{"formula": "As1 Ga2 In2 P3", "sg": "Pm", "case": "under biaxial strain of -0.75% in the (001) plane", "xc": "r²SCAN+rVV10", "volume [Å³ per atom]": 23.1}
{"formula": "As2 La2 Mn1 S2 Zn1", "sg": "P4̄m2", "case": "under biaxial strain of -0.5% in the (100) plane", "xc": "MACE-MPA-0 (machine-learned potential)", "energy relative to the unstrained cell [meV/atom]": 0.280, "mean in-plane stress, positive in tension [GPa]": -0.392}
{"formula": "tin titanium fluoride SnTiF₆", "sg": "Fm3̄m", "xc": "rSCAN", "formation energy [eV per atom]": -3.16}
{"formula": "vanadium niobium germanide V₂NbGe₂", "sg": "P4/mbm", "xc": "MACE-MPA-0 (machine-learned potential)", "elastic constant C44 [GPa]": 108.8, "Poisson's ratio (Hill average)": 0.274, "longitudinal speed of sound in a polycrystal [km/s]": 6.466, "transverse speed of sound in a polycrystal [km/s]": 3.606, "elastic Debye temperature [K]": 485.0}
{"formula": "lanthanum silver oxide LaAg₂O₄", "sg": "I4₁/a", "xc": "r2SCAN", "lattice constant a [Å]": 6.084, "lattice constant c [Å]": 10.41, "density [g/cm³]": 7.216, "mean distance to the nearest neighbour [Å]": 2.127, "shortest distance from Ag to its first shell of neighbours [Å]": 2.060, "longest distance from Ag to its first shell of neighbours [Å]": 2.079}
{"formula": "L10 AuCu", "xc": "PBEsol", "density of states within about 0.2 eV of the Fermi level [states/eV per atom]": 0.292}
{"formula": "K1 Na1 O4 P1 Tl1", "sg": "I4̄", "xc": "r2SCAN", "formation energy [eV per atom]": -2.14}
{"formula": "intermetallic Fe₁₄CoPt", "sg": "I4/mmm", "xc": "MACE-MPA-0 (machine-learned potential)", "elastic constant C44 [GPa]": 125.8, "Poisson's ratio (Hill average)": 0.309, "longitudinal speed of sound in a polycrystal [km/s]": 6.040, "transverse speed of sound in a polycrystal [km/s]": 3.172, "elastic Debye temperature [K]": 459.2}
{"formula": "intermetallic Co₃Ga", "sg": "Immm", "xc": "AM05", "density of states within about 0.2 eV of the Fermi level [states/eV per atom]": 1.140, "mean Fermi velocity [10⁵ m/s]": 2.378, "spin polarisation near the Fermi level [%]": -65.31, "largest spin moment on one atom [μB]": 1.527}
{"formula": "TlInCuCl2Br2", "sg": "Cmmm", "xc": "r2SCAN", "calculated band gap [eV]": 0.00}
{"formula": "Pd2Co3In2", "sg": "C2/m", "xc": "PBEsol", "longitudinal speed of sound in a polycrystal [km/s]": 4.422, "transverse speed of sound in a polycrystal [km/s]": 1.904, "elastic Debye temperature [K]": 263.5}
{"formula": "strontium tin oxide", "sg": "Imma", "case": "under biaxial strain of -1% in the (100) plane", "xc": "PBEsol", "median energy of the optical transitions [eV]": 8.471, "energy relative to the unstrained cell [meV/atom]": 2.906, "mean in-plane stress, positive in tension [GPa]": -3.299}
{"formula": "iron nickel zinc carbide Fe₂NiZnC", "sg": "P4/mmm", "case": "parallel (FM) spin order", "xc": "PBEsol", "volume [Å³ per atom]": 10.3}
{"formula": "intermetallic LaCu₃Al₂", "sg": "P6/mmm", "xc": "HSE06", "volume [Å³ per atom]": 17.4}
{"formula": "intermetallic La₃Pt₂AuIn₃", "sg": "P6̄2m", "xc": "v2-sregTM", "density of states within about 0.2 eV of the Fermi level [states/eV per atom]": 0.649}
{"formula": "ZnO", "sg": "F-43m", "case": "+3.38% shear strain between [110] and [001]", "xc": "PBEsol", "reflectance at 589 nm [%]": 14.47, "refractive index at 589 nm": 2.107, "extinction coefficient at 589 nm": 0.448, "refractive index at 193 nm": 2.057, "extinction coefficient at 193 nm": 0.611, "observed": "unstrained ZnO (P63mc): refractive index = 2 (visible)"}
{"formula": "U3Sb4", "sg": "I-43d", "case": "+0.8% biaxial strain in the (111) plane", "xc": "PET-OMat-S+D3(BJ) (machine-learned potential)", "energy relative to the unstrained cell [meV/atom]": 1.223, "mean in-plane stress, positive in tension [GPa]": 0.942}
{"formula": "Ge1 N4 Sc2 Zn1", "sg": "I4̄2m", "case": "in the unit cell of ZnGa₂GeN₄", "xc": "r2SCAN", "calculated smallest direct gap [eV]": 3.582}
{"formula": "vanadium titanium carbide V₄TiC₅", "sg": "R3̄m", "case": "+2% biaxial (0001) strain at constant perpendicular cell length", "xc": "r2SCAN", "remark": "doubtful", "energy relative to the unstrained cell [meV/atom]": 16.59}
{"formula": "K2NaTa3O9", "sg": "P-3m1", "xc": "r2SCAN", "calculated band gap [eV]": 2.33}
{"formula": "intermetallic Au₂SnBi", "sg": "P3̄m1", "xc": "r²SCAN+D3(BJ)", "density of states within about 0.4 eV of the Fermi level [states/eV per atom]": 0.393}
{"formula": "Al1 In1 Ir2 Mg2 Ti2", "sg": "P4̄m2", "case": "under biaxial strain of -0.5% in the (001) plane", "xc": "MVS", "hole mass (harmonic mean over directions) [m_e]": 0.680, "median energy of the optical transitions [eV]": 2.797}
{"formula": "intermetallic TaFe₆Al", "sg": "P4/mmm", "xc": "PBEsol", "volume [Å³ per atom]": 12.0}
{"formula": "germanium carbide", "sg": "P6₃/mmc", "case": "-3.6% strain along [0001], no Poisson relaxation", "xc": "evGW0@r²SCAN", "calculated band gap [eV]": 0.55}
{"formula": "W2VSe4Te2", "sg": "P3m1", "xc": "HSE06+D3(BJ)", "remark": "doubtful: it includes the strain energy of another functional's geometry", "formation energy [eV per atom]": -0.44}
{"formula": "H3 Nb2 Se6 Ta1", "sg": "Cm", "case": "ordering with Cm symmetry, 33% of pairs unlike", "xc": "rVV10", "formation energy [eV per atom]": -0.70}
{"formula": "intermetallic CuPtNi₂Al₂", "sg": "Amm2", "case": "under uniaxial strain of -1.6% in the [001] direction", "xc": "LDA", "density of states within about 0.2 eV of the Fermi level [states/eV per atom]": 0.435}
{"formula": "cadmium manganese telluride CdMnTe₂", "sg": "R3m", "xc": "r2SCAN", "remark": "not the ground state; without LO-TO splitting", "highest zone-center phonon [cm⁻¹]": 180}
{"formula": "C₄H₁₀N₂S₄", "sg": "P2₁/c", "xc": "rVV10", "remark": "doubtful", "hole mass (harmonic mean over directions) [m_e]": 1.312}
{"formula": "C2H5N3O3", "sg": "Cc", "case": "at 4 GPa", "xc": "r²SCAN+D3(BJ)", "lattice constant a [Å]": 9.250, "lattice constant b [Å]": 3.266, "lattice constant c [Å]": 12.34, "density [g/cm³]": 2.135, "mean distance to the nearest neighbour [Å]": 1.089, "shortest distance from O to its first shell of neighbours [Å]": 1.027, "observed": "C2H5N3O3 (Cc): a = 9.397, b = 3.673, c = 12.751 Å (single crystal, 77 K, single-crystal X-ray diffraction, on the paper's own axes)"}
{"formula": "indium titanium telluride InTiTe₂", "sg": "P4/mmm", "xc": "SevenNet-0 (machine-learned potential)", "volume [Å³ per atom]": 27.5}
{"formula": "potassium thallium bismuth hydride KTlBiH", "sg": "P3m1", "xc": "PET-OMat-S (machine-learned potential)", "remark": "without LO-TO splitting", "highest zone-center phonon [cm⁻¹]": 1115}